- MnAl2O4 spinel (space group Fd-3m): PBEsol formation energy -2.60 eV per atom; vs lab value: formation enthalpy -2100 kJ/mol (298 K, thermochemical tables)
- rhombohedral ScBi₂FeO₆ (space group R3), +1.5% isotropic strain within the (0001) plane: PBEsol (remark: not the ground state) magnetic moment 0.50 μB per atom
- orthorhombic Mg₂Pb₃S₄Se (space group Imm2): rev-vdW-DF2 hole mass (harmonic mean over directions) 0.392 m_e
- SnO2 (space group P63/mmc): PBEsol (remark: doubtful) hole mass (harmonic mean over directions) 3.424 m_e
- orthorhombic ordered Mg₀.₂₅Zn₀.₇₅S (space group Pmm2): LDA volume 19.8 Å³ per atom
- rhombohedral WSSe (space group R3m): rVV10 calculated smallest direct gap 1.633 eV; vs lab value: WSSe (alloy, P63/mmc): optical gap 1.77 eV (1 layer, micro-photoluminescence peak)
- cubic Na₂MoO₄ (disodium molybdate) (space group Fd3̄m): HSE06@PBE calculated band gap 6.30 eV; vs lab value: optical gap 4.57 eV (absorption edge from [F(R)hv]^2 plot, UV-Vis diffuse reflectance)
- monoclinic Pt₃Hg₃Ga₂ (space group Pm): SCAN calculated band gap 0.00 eV